Simulation summary

r2SCAN meta-GGA predicts that rhombohedral MnIr<sub>2</sub>Al<sub>4</sub> (R-3m, #166) has a cell volume per atom of 14.9 Å³ per atom.
SOGGA gives NaNiTl2F6 (I4/mmm) a cell volume per atom of 14.4 Å³ per atom.
GGA-PBEsol gives monoclinic Mn<sub>2</sub>Pd<sub>3</sub>Ni (C2/m, #12) a cell volume per atom of 13.6 Å³ per atom.
GGA-PBEsol predicts that monoclinic BeCd<sub>3</sub>SeTe<sub>3</sub> (Cm, #8) has a cell volume per atom of 29.3 Å³ per atom.
HSE06+D3(BJ) gives C6H6N2O2Te (P-1) a cell volume per atom of 11.5 Å³ per atom.
GGA-PBEsol predicts that orthorhombic V<sub>5</sub>Ir (Cmmm, #65) (at 2 GPa) has a cell volume per atom of 12.9 Å³ per atom.
GGA-PBEsol gives Ta4Mo3 (C2/m) (+0.5% biaxial strain in the (001) plane) a cell volume per atom of 16.6 Å³ per atom.
SevenNet-l3i5 (machine-learned potential) gives monoclinic IrSnTe (P2<sub>1</sub>/c, #14) a cell volume per atom of 23.7 Å³ per atom.
GGA-PBEsol gives cubic TaRh<sub>3</sub>B (Pm-3m, #221) a cell volume per atom of 13.3 Å³ per atom.
When C13H11Br2N2Sb (Cm) at ambient pressure is measured, the volume is 12.23 Å³/atom (120 K, diffraction). GGA-PBEsol gives monoclinic C<sub>13</sub>H<sub>11</sub>Br<sub>2</sub>N<sub>2</sub>Sb (Cm, #8) (at 4 GPa) a cell volume per atom of 10.0 Å³ per atom.
HSE06 hybrid DFT predicts that monoclinic LaSc<sub>3</sub>As<sub>4</sub>Se<sub>4</sub> (Pm, #6) ((010)-plane biaxial strain: +0.75%) has a cell volume per atom of 21.3 Å³ per atom.
GGA-PBEsol gives Ti4C3O (Cmmm) a cell volume per atom of 9.8 Å³ per atom.
r2SCAN meta-GGA predicts that monoclinic Ta<sub>4</sub>Pd<sub>3</sub>Au (Pm, #6) ((100)-plane biaxial strain: +0.5%) has a cell volume per atom of 16.9 Å³ per atom.
PET-OMAD-S (machine-learned potential) gives rhombohedral Pt<sub>2</sub>Cu<sub>3</sub>Al<sub>2</sub> (R3m, #160) a cell volume per atom of 13.5 Å³ per atom.
DFT-LDA predicts that orthorhombic fluorine (Fmmm, #69) (at 4 GPa) has a cell volume per atom of 9.7 Å³ per atom.
As measured, LaFeO3 (Pnma) has a volume of 12.10 Å³/atom (50 K, diffraction). r2SCAN meta-GGA gives rhombohedral lanthanum ferrite a cell volume per atom of 12.2 Å³ per atom.